Computed values

Task: estimate the PET-MAD-S 1.6+D3(BJ) (machine-learned potential) result for GaInSe$_2$ in P6$_3$mc.
Answer: volume 26.9 A^3/atom

Task: estimate the DFT-PBEsol result for B1 yttrium arsenide.
Answer: volumetric mass density 5.735 g/cm^3, average nearest-neighbor distance 2.873 angstrom, lattice parameter along the a axis 5.746 angstrom and average distance from the As site to its 6 nearest neighbors 2.873 angstrom
In the lab, it shows a density of 5.59 g/cm³ (cubic) and a = 5.796 Å (NaCl structure).

Q: What does MS2 give for CsO$_3$Cl in Pmn2$_1$ ((100) biaxial strain, ε = +4.5%)?
A: The computed band gap is 5.98 eV.

Q: What does DFT-PBEsol give for Sn$_4$WTi in Fdd2?
A: The longest W bond length in the first coordination shell is 2.903 angstrom.

Q: What does DFT (LDA) give for NiCu in P-6m2 (-1% biaxial strain in the (0001) plane) (remark: doubtful)?
A: The near-Fermi-level density of states (DOS, window half-width ≈ 0.2 eV) is 1.205 states/eV per atom.

Task: estimate the PET-MAD-S 1.6 (machine-learned potential) result for GeSi$_3$C$_4$ in Cm.
Answer: volume 10.8 A^3/atom

Q: What does DFT-PBEsol give for LaH$_2$F in P6/mmm (+2% axial strain along [11-20] at fixed cross-section)?
A: The computed lowest direct bandgap is 2.272 eV.

Task: estimate the DFT-PBE result for GaAlAsSb in R3m (at 2 GPa).
Answer: lattice parameter along the a axis 4.176 angstrom, length of lattice vector c 20.53 angstrom, volumetric mass density 4.714 g/cm^3, average nearest-neighbor distance 2.520 angstrom, distance from aluminum to the closest atom in its first coordination shell 2.519 angstrom and longest Al bond length in the first coordination shell 2.660 angstrom

Q: What does MACE-MPA-0 (machine-learned potential) give for hafnium silicate (HfSiO$_4$) in P-4m2 (remark: without LO-TO splitting)?
A: The maximum zone-center phonon frequency (no LO-TO splitting) is 756 1/cm.
Measurements on HfSiO4 (I41/amd) find a highest zone-centre phonon of 1018 cm⁻¹ (Raman spectroscopy).

Q: What does DFT-PBEsol give for CrAgSSe in R3m (+1.5% [0001] uniaxial strain)?
A: The largest atomic spin magnetic moment is 2.706 μB, the E$_{strain}$ is 1.267 meV per atom and the uniaxial stress (tension positive) is 1.477 GPa.

Task: estimate the PBE+D3 result for Cu2NBr in C2.
Answer: volume 17.6 A^3/atom

Task: estimate the AM05 result for Mo$_3$ZrN$_4$ in P-3m1 (P3m1 configuration, 12% heteroatomic pairs).
Answer: near-Fermi-level density of states (DOS, window half-width ≈ 0.4 eV) 0.403 states/eV per atom

Task: estimate the DFT-PBEsol result for ZnCo$_2$O$_3$ in C2/m (antiferromagnetic order between adjacent (010) planes).
Answer: near-Fermi-level density of states (DOS, window half-width ≈ 0.4 eV) 0.973 states/eV per atom and largest atomic spin magnetic moment 2.371 μB

Q: What does DFT-PBEsol give for B3 beryllium selenide (-3.6% axial strain along [111] at fixed cross-section)?
A: The average nearest-neighbor distance is 2.171 angstrom, the distance from selenium to the closest atom in its first coordination shell is 2.171 angstrom and the longest Se bond length in the first coordination shell is 2.203 angstrom.

Task: estimate the DFT (LDA) result for CoRhMn$_2$Ge$_2$ in P-6m2.
Answer: net magnetization 0.92 μ_B/atom

Q: What does MACE-MPA-0 (machine-learned potential) give for cadmium metastannate (CdSnO$_3$) in R32 (+3% (0001) biaxial strain, out-of-plane dimension fixed)?
A: The lowest ω$_{opt}$(Γ) (< 0 if imaginary) is 58.52 1/cm.

Task: estimate the PBE+D3(BJ) result for NaLiO in P4/nmm ((001) biaxial strain, ε = -1.6%).
Answer: volume 9.7 A^3/atom

Q: What does DFT-PBEsol give for B2 FeCo in Pm-3m?
A: The mean Fermi velocity ⟨v$_F$⟩ is 3.770 10⁵ m/s, the spin polarisation near the Fermi level is -56.80 %, the largest atomic spin magnetic moment is 2.756 μB, the polarization-averaged intraband plasma energy is 6.507 eV and the orientation-averaged ρλ product is 7.349 10⁻¹⁶ Ω m².
In the lab, it shows an ordered moment of 3.05 μB (ordered CsCl type, for Fe, approximate).

Q: What does WC give for Ba2TiSnO6 in Fm-3m (remark: doubtful)?
A: The direction-averaged hole mass m$_h$ (harmonic mean) is 1.106 m₀.

Q: What does DFT-PBEsol give for LaZnSn in Ima2 (-1.6% uniaxial strain along [010])?
A: The lattice parameter along the a axis is 4.656 angstrom, the unit cell dimension b is 7.897 angstrom, the length of lattice vector c is 8.195 angstrom, the volumetric mass density is 7.120 g/cm^3, the average nearest-neighbor distance is 2.784 angstrom and the distance from zinc to the closest atom in its first coordination shell is 2.510 angstrom.

Task: estimate the PBE+U result for ZrSiN$_2$O in P2$_1$.
Answer: computed lowest direct bandgap 3.127 eV

Q: What does r²SCAN+rVV10 give for TiGeSi$_2$O$_8$ in P3m1?
A: The direction-averaged hole mass m$_h$ (harmonic mean) is 1.886 m₀.

Q: What does DFT-PBE give for AlGa$_3$N$_4$ in Amm2 (+1% [010] uniaxial strain)?
A: The direction-averaged hole mass m$_h$ (harmonic mean) is 0.463 m₀.

Q: What does DFT-PBEsol give for NiBi in P63/mmc (on the lattice of NiSb)?
A: The net magnetization is 0.00 μ_B/atom.